Compound, Symmetry, Theory, Cell volume per atom [Å^3/atom], measured
Y4CNS2, P2/m, hybrid DFT (HSE06), 18.1, -
tetragonal GaAl3Y2La2, "P-4m2, No. 115", PET-OMAD-S (machine-learned potential), 24.2, -
rhombohedral Mo2TaTi2, "R-3m, No. 166", DFT (r2SCAN), 16.4, -
triclinic Sc4Si3GeO14, "P1, No. 1", rigid-ion Morse (force field), 11.8, -
rhombohedral Cu5Ni2Co, "R3m, No. 160", DFT (r2SCAN), 11.1, -
Cd2SnGeP2As2, C2, MACE-MPA-0 (machine-learned potential), 26.2, -
monoclinic Mo4ZrHfO16, "C2, No. 5", MACE-MPA-0 (machine-learned potential), 13.7, -
Pt8SeS7, P1, PET-OMat-S (machine-learned potential), 17.9, -
tetragonal CuAg3, "P4/mmm, No. 123", EAM (force field), 15.7, -
Sc3CF3, R-3, r2SCAN+D3(BJ)-ATM, 13.2, -
CoCu5Al4, C2/m, PET-OMat-S (machine-learned potential), 13.5, -
triclinic magnesium metatitanate, "P-1, No. 2", r2SCAN+rVV10, 14.0, MgTiO3 (R-3): volume = 10.25 Å³/atom (diffraction)
trigonal Rb2Sb2Al2O7, "P-3m1, No. 164", SevenNet-l3i5 (machine-learned potential), 18.9, -
tetragonal Rh2YB2C, "I4/mmm, No. 139", DFT (r2SCAN), 12.2, -
monoclinic TiZrSe2Te2, "P2/m, No. 10", r2SCAN+D3(BJ), 26.6, -
BaPd2Ge, R-3m, DFT (PBEsol), 22.8, -